| crystal | symmetry | theory | mean atomic volume [A^3/atom] | lab value |
|---|---|---|---|---|
| antimony trifluoride | Fm-3m | PBEsol | 11.0 | SbF3 (Ama2): volume = 16.76 Å³/atom (diffraction) |
| Ti6GaSi | P-6m2 | MS2 | 15.6 | - |